Simulation summary

Formula	Symmetry	Theory	Remark	Result	measured
ThSi2-type uranium disilicide	-	HSEsol	-	formation energy -0.53 eV/atom	formation enthalpy = -131 kJ/mol (direct-reaction calorimetry)
hexagonal chromium monohydride	P63/mmc	MS2	-	lattice constant a 2.738 Å; lattice constant c 4.458 Å	a = 2.719, c = 4.433 Å (powder, 8 K, neutron diffraction)
Cs1 Gd1 Te3 Zn1	Cmcm	BLYP	-	spin moment of Gd 6.88 μB	-
Cu1 Ge1 La3 Se7	P63	BEEF-vdW	-	volume 26.6 Å³/atom	volume = 25.46 Å³/atom (diffraction)
helvite (Be3Mn4Si3O12S)	-	vdW-DF2	-	elastic constant C33 155 GPa; elastic constant C44 52.6 GPa; elastic constant C66 52.6 GPa	-
clathrate-I Ba4Au3Ge20	-	BLYP	-	volume 26.3 Å³/atom	volume = 23.32 Å³/atom (diffraction)
γ-germanium nitride	-	r2SCAN+D4	-	elastic constant C33 412 GPa; elastic constant C44 247 GPa; elastic constant C66 247 GPa	-
delafossite LaCuO2	R-3m	GGA-PBEsol	without LO-TO splitting	highest zone-center phonon frequency 649 cm-1	highest zone-centre phonon = 652 cm⁻¹ (3-layer polytype, powder, Raman)
Br1 Cu1 Se3	Pmna	BLYP	it relaxed far from the starting structure	volume 31.5 Å³/atom	volume = 24.80 Å³/atom (diffraction)
alpha-vanadium pentoxide	Pmmn	GGA-PBE	-	formation energy -2.29 eV/atom	formation enthalpy = -1550 kJ/mol (298 K, Kubaschewski thermochemical tables)
Br9 Rb3 Sb2	P-3m1	PBE0	-	formation energy -1.24 eV/atom	-
rock-salt barium selenide	Fm-3m	r2SCANh	-	elastic constant C33 88.9 GPa; elastic constant C44 16.7 GPa; elastic constant C66 16.7 GPa	-